Computed values

When the (110) surface plane of rock-salt tantalum monocarbide (d_slab = 11.1 Å) is calculated with DFT (PBE), the electronic DOS in a window of about ±0.2 eV centered on the Fermi energy is 0.374 states/eV per atom.
When VNbO4 (Cmmm) is calculated with HSE06 hybrid DFT, the largest local magnetic moment (spin contribution) is 1.812 Bohr magnetons.
We ran DFT (PBE) on sulfur-site phosphorus (site 3 of 3) in MoWS3Se (P3m1) (x_P = 16.7%) (remark: doubtful) and found that its net spin magnetisation per cell is 0.154 Bohr magnetons and its largest local magnetic moment (spin contribution) is 0.073 Bohr magnetons.
We ran DFT (PBE) on a neutral carbon vacancy defect (site 3 of 3) in Ti8C5 (R-3m) (supercell size: 26 atoms) and found that its electronic DOS in a window of about ±0.4 eV centered on the Fermi energy is 0.568 states/eV per atom.
In the lab, InP (F-43m) shows a band gap of 1.34 eV (zinc blende, 300 K). We ran HSE06@PBE on indium(III) phosphide and found that its theoretical bandgap energy is 1.32 eV.
We ran DFT (PBE) on a neutral carbon vacancy defect in Ti3CN2 (P-3m1) (supercell size: 24 atoms) and found that its mean outward NN displacement Δr around the defect is 0.076 angstrom and its maximum host-atom displacement is 0.077 angstrom.
We ran DFT (PBEsol) on the (11-20) surface plane of GeSiCSn (P3m1) (d_slab = 3.7 Å) and found that its ionization potential is 4.82 eV.
When the (100) surface plane of ZnCd2Te3 (I-4m2) (d_slab = 4.6 Å) is calculated with DFT (PBE), the surface energy γ is 0.17 J/m^2.
In the lab, RuSi (P213) shows a band gap of 0.26 eV (electrical transport). When FeSi-type ruthenium monosilicide is calculated with HSE06 hybrid DFT (remark: doubtful: the step to a band edge, which was taken from another method's bands, may not hold here), the theoretical bandgap energy is 0.67 eV.
Experiment gives Ta2O5 (phase not stated) an electron affinity of 3.3 eV. We ran HSEsol on the (001) surface plane of B-tantala (d_slab = 8.1 Å) and found that its electron affinity is 5.07 eV.
When SnGeSi8C10 (C222) is calculated with DFT (PBE), the theoretical bandgap energy is 1.32 eV.
We ran DFT (PBEsol) on ZnMg3S4 (R-3m) and found that its volume per atom is 17.0 Å³/atom.
When the (110) surface plane of chromium disilicide (I4/mmm) (d_slab = 8.6 Å) is calculated with r2SCAN meta-GGA (remark: doubtful: it includes the strain energy of another functional's geometry), the surface energy γ is 2.17 J/m^2.
Measurements on Mg2Cu (Fddd) find a volume of 18.22 Å³/atom (diffraction). When Mg2Cu (Fddd) is calculated with PET-MAD-S 1.6 (machine-learned potential), the volume per atom is 17.7 Å³/atom.
When the (110) surface plane of c-boron nitride (d_slab = 15.3 Å) is calculated with r2SCAN meta-GGA, the mean nearest-neighbor separation is 1.536 angstrom, the separation of the film's two opposite outermost atomic planes is 14.03 angstrom and the minimum distance between any two atoms is 1.453 angstrom.
We ran SevenNet-l3i5 (machine-learned potential) on the (11-20) surface plane of InScCdO4 (R3m) (d_slab = 3.5 Å) and found that its surface energy γ is 0.75 J/m^2.
When Ta2Hf3C5 (Immm) is calculated with PET-OMat-S (machine-learned potential), the ΔHf is -0.89 eV atom⁻¹.
As measured, bulk SnSe (orthorhombic, Pnma) has a smallest direct gap of 1.2 eV (300 K). We ran WC on the (001) surface plane of rock-salt tin monoselenide (d_slab = 12.0 Å) and found that its theoretical minimum direct band gap is 0.613 eV.
When lithium-site indium in HgLiNa (P-6m2) (1/12 substitution) is calculated with PET-OMAD-S (machine-learned potential), the ΔE_sub is -0.12 eV.
When BST50 (P4mm) is calculated with r2SCAN meta-GGA, the unit-cell parameter a is 3.950 angstrom and the lattice parameter c is 7.977 angstrom.
When a sheet of Bi3SbTe6 (Cm) (3 layers) is calculated with PBE+D4 (remark: doubtful), the ionization potential is 4.87 eV.
When In substituting for Ge in Ge (P-3m1) (1 in 36) is calculated with r2SCAN meta-GGA (remark: doubtful: it includes the strain energy of another functional's geometry), the ΔE_sub is 0.46 eV.
We ran EAM (force field) on the (11-20) surface of L11 NiCu (R-3m) (5.0 Å film) and found that its surface energy γ is 2.81 J/m^2.
We ran SevenNet-0 (machine-learned potential) on a neutral lithium interstitial in HgMgF4 (Cmmm) (-0.8% biaxial strain in the (100) plane ({110} in the parent tetragonal cell), 24-atom supercell, referenced to the pure elements) and found that its E_f is -3.29 eV.
We ran r2SCAN meta-GGA on the (010) surface plane of WHfO4 (Cmmm) (d_slab = 10.5 Å) and found that its theoretical bandgap energy is 0.00 eV.
When tin-site aluminum in SnSiO4 (Cmmm) (1/8 substitution) is calculated with DFT (PBEsol), the unit-cell parameter a is 6.237 angstrom, the lattice parameter b is 6.416 angstrom, the lattice parameter c is 2.926 angstrom, the average nearest-neighbor distance at the 6-coordinate dopant site is 1.929 angstrom and the lattice volume change on a per-atom basis is -1.681 %.
When SnZn4GeSi2N8 (P1) is calculated with PET-OMat-S (machine-learned potential), the ΔHf is -0.47 eV atom⁻¹.
Experiment gives bulk Sn (I41/amd) a band gap of 0 eV (a metal, no gap). We ran DFT-LDA on the (100) surface plane of white tin (tin) (d_slab = 17.5 Å) and found that its theoretical bandgap energy is 0.00 eV.
When a two-dimensional crystal of GaInSe2 (P-3m1) (layer count 1) is calculated with DFT-LDA (remark: doubtful), the electron affinity is 4.62 eV.
Experimentally, ZrTiO4 (alloy, Pbcn) has a band gap of 3.65 eV (diffuse reflectance at room temperature). When ZrTiO4 (P2/c) is calculated with rSCAN, the theoretical bandgap energy is 3.26 eV.
When the (11-20) surface plane of ZnCdS2 (P3m1) (d_slab = 5.9 Å) is calculated with DFT (PBEsol), the ionization potential is 6.11 eV.
In the lab, Pd (fcc, Fm-3m) shows a mean surface energy of 2.1 J/m². We ran DFT (PBE) on the (001) surface of Pd (Fm-3m) (9.9 Å film) and found that its surface energy γ is 1.50 J/m^2.